First-principles data

At the r2SCAN level, V<sub>2</sub>CuS<sub>4</sub> (space group Imm2, #44) (external pressure of 5 GPa) shows a V/N of 17.1 Å^3/atom.

According to r2SCAN+D3(BJ), Zr<sub>2</sub>Ti<sub>2</sub>SiGe (space group Imma, #74) has a V/N of 17.6 Å^3/atom.

According to r2SCAN, Cs<sub>2</sub>CdGeCl<sub>6</sub> (space group Fm-3m, #225) has a V/N of 29.4 Å^3/atom.

At the HSE06 level, Ti3SnO8 (space group C222) shows a V/N of 11.9 Å^3/atom.

According to r2SCAN+rVV10, YFBr<sub>2</sub> (space group Immm, #71) has a V/N of 28.2 Å^3/atom.

According to r2SCAN+SOC, YHf<sub>2</sub>N<sub>3</sub> (space group I4/mmm, #139) has a V/N of 12.4 Å^3/atom.

At the vdW-DF2 level, Ba<sub>2</sub>LaTaO<sub>6</sub> (space group R-3, #148) (under biaxial strain of -1% in the (0001) plane) shows a V/N of 17.1 Å^3/atom.

According to BEEF-vdW, Mg<sub>4</sub>AgAl (space group I422, #97) has a V/N of 21.2 Å^3/atom.

According to PET-MAD-S 1.6 (machine-learned potential), NbW2Mo (space group Fm-3m) has a V/N of 16.4 Å^3/atom.

According to PET-OMat-S (machine-learned potential), Sc<sub>3</sub>CoIn<sub>2</sub> (space group P4/mmm, #123) (under biaxial strain of -2.4% in the (110) plane) has a V/N of 19.5 Å^3/atom.

According to MACE-MPA-0 (machine-learned potential), Mg2Zn4SSe2Te3 (space group Pm) has a V/N of 27.3 Å^3/atom.

According to r2SCAN+D3(BJ)+SOC, TiIrGe (space group P6<sub>3</sub>/mmc, #194) has a V/N of 14.6 Å^3/atom.

According to HISS, BaLuPd<sub>2</sub>P<sub>2</sub> (space group C2/m, #12) has a V/N of 20.9 Å^3/atom.

According to PET-OMat-S (machine-learned potential), TiGeO<sub>4</sub> (space group I-4m2, #119) (under biaxial strain of -2% in the (001) plane) has a V/N of 11.3 Å^3/atom.

According to rVV10, Tl<sub>2</sub>ICl (space group Amm2, #38) has a V/N of 35.8 Å^3/atom.

According to r2SCAN, TaNi<sub>6</sub>Sn (space group P4/mmm, #123) (under biaxial strain of +1% in the (110) plane) has a V/N of 12.4 Å^3/atom.

At the PET-OMat-S (machine-learned potential) level, Mg<sub>2</sub>CdZnO<sub>4</sub> (space group P-4m2, #115) (external pressure of 8 GPa) shows a V/N of 12.5 Å^3/atom.

At the HSE06 level, Cs<sub>2</sub>Mg<sub>2</sub>SnTe<sub>4</sub> (space group C2/m, #12) shows a V/N of 38.6 Å^3/atom.

At the SevenNet-0 (machine-learned potential) level, HgAlGaSe<sub>2</sub> (space group C2/m, #12) (remark: doubtful: it relaxed to a cell whose proportions differ from the given one's by over 8%) shows a V/N of 31.4 Å^3/atom.

At the PBEsol level, PtHgS<sub>2</sub> (space group P3m1, #156) shows a V/N of 22.6 Å^3/atom.

According to PET-OMat-S (machine-learned potential), BaMg (space group Fd-3m, #227) has a V/N of 37.2 Å^3/atom.

At the PET-MAD-S 1.6+D3(BJ) (machine-learned potential) level, SrHfO<sub>3</sub> (space group Cmcm, #63) (under biaxial strain of +2% in the (001) plane) shows a V/N of 13.9 Å^3/atom.

According to PBEsol, KSbTe2 (space group C2/c) has a V/N of 38.3 Å^3/atom.

According to PBEsol, CuGaSeTe (space group Cc, #9) has a V/N of 24.0 Å^3/atom.

At the BLYP level, Zr<sub>2</sub>Co (space group I4/mcm, #140) shows a V/N of 19.2 Å^3/atom. In experiments on Zr2Co (I4/mcm), the volume is 18.62 Å³/atom (diffraction).

According to r2SCAN, In<sub>5</sub>AlN<sub>5</sub>As (space group P3m1, #156) has a V/N of 16.4 Å^3/atom.

At the PET-OMAD-S (machine-learned potential) level, löllingite (FeAs<sub>2</sub>) (external pressure of 2 GPa) shows a V/N of 14.6 Å^3/atom. In the lab, FeAs2 (Pnnm) at ambient pressure shows a volume of 15.24 Å³/atom (diffraction).

According to PBEsol, Y2Co2Ga (space group Immm) has a V/N of 17.6 Å^3/atom.

According to CHGNet 0.3.0 (machine-learned potential), InGa<sub>4</sub>Sb<sub>5</sub> (space group R3m, #160) (under biaxial strain of +1.2% in the (0001) plane) has a V/N of 31.4 Å^3/atom.

At the optB88-vdW level, LuTaS<sub>4</sub> (space group C2/c, #15) shows a V/N of 20.9 Å^3/atom.

At the r2SCAN level, FrYSe<sub>2</sub> (space group R-3m, #166) (+0.8% [11-20] uniaxial strain) shows a V/N of 33.6 Å^3/atom.

At the GAM level, Fe<sub>2</sub>P<sub>2</sub>O<sub>7</sub> (space group C2/m, #12) shows a V/N of 11.5 Å^3/atom. Experiment gives Fe2P2O7 (P21/c) a volume of 11.11 Å³/atom (298 K, diffraction).